DFT results

We ran MS-B86bl on hexagonal Co4PtNi in P6/mmm and found that its net magnetic moment is 1.47 μB/atom. Experimentally, SiC (3-layer polytype, F-43m) has a highest zone-centre phonon of 795 cm⁻¹ (Raman). When 4H-silicon carbide in P63mc (initial structure: P63mc) is calculated with PET-OMAD-S (machine-learned potential) (remark: without LO-TO splitting), the highest zone-center phonon frequency is 899 cm-1. In the lab, CuAlS2 (I-42d) shows a volume of 18.38 Å³/atom (diffraction). When CuAlS2 in P63/mmc is calculated with r2SCAN meta-GGA, the volume is 18.5 Å³/atom. When tetragonal SrMgPtGe2 in I-4m2 (+2.25% equibiaxial strain in (001)) is calculated with PET-MAD-S 1.6 (machine-learned potential) (remark: without LO-TO splitting), the highest zone-center phonon frequency is 280 cm-1. We ran r2SCAN meta-GGA on cubic hafnium(IV) nitride in I-43d (ε = +3% along [110], all other strain components zero) and found that its lowest optical phonon at the zone centre (negative if imaginary) is 81.75 cm⁻¹, its mean electronic relative permittivity is 9.942 and its long-wavelength refractive index (mean over directions) is 3.153. We ran PET-OMat-S (machine-learned potential) on NbMoAg2Al4 in P-4m2 and found that its formation energy is -0.07 eV/atom. We ran HSE12s on tetragonal Zr4PtGa in I422 and found that its density of states within about 0.2 eV of the Fermi level is 0.839 states/eV per atom. We ran DFT-LDA on rhombohedral ordered Cd0.75Mg0.25S0.25Te0.75 in R3m and found that its hole mass (harmonic mean over directions) is 0.164 m_e. When tetragonal Cs2HfBr4I2 in I4/mmm is calculated with DFT-LDA, the hole mass (harmonic mean over directions) is 1.035 m_e. When rhombohedral GeBiSe3 in R-3 is calculated with HSE06+D3(BJ), the volume is 26.1 Å³/atom. When tetragonal CoNi2Al3 in P4/mmm is calculated with r2SCAN meta-GGA, the density of states within about 0.2 eV of the Fermi level is 0.441 states/eV per atom, the shear modulus (Hill average) is 97.34 GPa, the Young's modulus (Hill average) is 248.1 GPa, the elastic constant C11 is 280.1 GPa, the elastic constant C12 is 122.7 GPa and the elastic constant C13 is 153.4 GPa. We ran DFT (PBEsol) on monoclinic CuNiGe3O8 in Cm (remark: doubtful: the gap is so narrow that the bands may be inverted) and found that its hole mass (harmonic mean over directions) is 3.749 m_e. When CsCaScF6 in P-6 is calculated with HSE06 hybrid DFT, the volume is 14.0 Å³/atom. When rhombohedral Yb2BiTe in R-3m is calculated with SevenNet-l3i5 (machine-learned potential), the formation energy is -1.13 eV/atom. We ran r2SCAN meta-GGA on ZrV2Mo3 in Cmmm and found that its phonon-limited resistivity at 300 K is 15.5 μΩ cm. When cubic gallium niobate (GaNbO4) in F-43m is calculated with DFT (PBEsol), the Poisson's ratio (Hill average) is 0.414, the longitudinal speed of sound in a polycrystal is 6.749 km/s, the transverse speed of sound in a polycrystal is 2.585 km/s and the elastic Debye temperature is 298.5 K. We ran HSE06 hybrid DFT on Zr2AuZn in Pmmm (remark: without LO-TO splitting) and found that its highest zone-center phonon frequency is 211 cm-1. When cubic Cs6OTe2 in Fm-3m is calculated with SevenNet-l3i5 (machine-learned potential), the longitudinal speed of sound in a polycrystal is 2.212 km/s, the transverse speed of sound in a polycrystal is 1.185 km/s and the elastic Debye temperature is 112.0 K. When orthorhombic ordered Hg0.25Zn0.75S0.25Te0.75 in Amm2 is calculated with Stillinger-Weber (force field), the volume is 27.4 Å³/atom. When trigonal YHf2N3 in P-3m1 (+2% [0001] uniaxial strain) is calculated with HSE06 hybrid DFT, the volume is 12.5 Å³/atom. We ran BLYP on monoclinic SrW2O6 in C2/m (-0.5% equibiaxial strain in (001)) and found that its volume is 14.8 Å³/atom. We ran rSCAN on ScZr2MgN in P4/mmm and found that its density of states within about 0.2 eV of the Fermi level is 0.444 states/eV per atom. We ran DFT-LDA on tetragonal Hf2CuGe in P4/mmm and found that its volume is 16.4 Å³/atom. When orthorhombic Rb2VCl3F in Immm is calculated with r²SCAN+D3(BJ) (remark: not the ground state; doubtful), the mean electron effective mass is 0.99 m_e. When monoclinic ZrSSe in P21/m (-1.5% equibiaxial strain in (100)) is calculated with DFT-LDA, the theoretical smallest direct gap is 0.520 eV. Measurements on unstrained InSe (phase not stated) find a band gap of 1.32 eV (0 K). When orthorhombic indium monoselenide (InSe) in Pnnm (lattice parameters set to InS values) is calculated with Hartree-Fock, the theoretical band gap is 6.93 eV. Experimentally, IrO2 (P42/mnm) has a volume of 10.68 Å³/atom (diffraction). When cubic iridium dioxide (IrO2) in Pa-3 is calculated with HSE06 hybrid DFT, the volume is 9.5 Å³/atom. We ran PET-MAD-S 1.6 (machine-learned potential) on rhombohedral CsNa2As in R-3m and found that its formation energy is -0.48 eV/atom. When hexagonal Nb4VCN4 in P-6m2 is calculated with r2SCAN meta-GGA, the phonon-limited resistivity at 300 K is 23.5 μΩ cm. When Nb3Pd2 in I4/mmm (-1.5% biaxial strain in the (001) plane) is calculated with optB88-vdW, the density of states within about 0.2 eV of the Fermi level is 0.723 states/eV per atom. We ran MACE-MPA-0 (machine-learned potential) on trigonal CsAu3Te2 in P-3m1 (remark: doubtful: it relaxed to a cell whose proportions differ from the given one's by over 8%) and found that its formation energy is -0.42 eV/atom. When CdPbBr6 in R-3 is calculated with HSE06 hybrid DFT, the theoretical smallest direct gap is 1.161 eV, the hole mass (harmonic mean over directions) is 0.764 m_e, the shear modulus (Hill average) is 9.27 GPa, the Young's modulus (Hill average) is 23.63 GPa, the elastic constant C11 is 25.18 GPa and the elastic constant C12 is 8.06 GPa.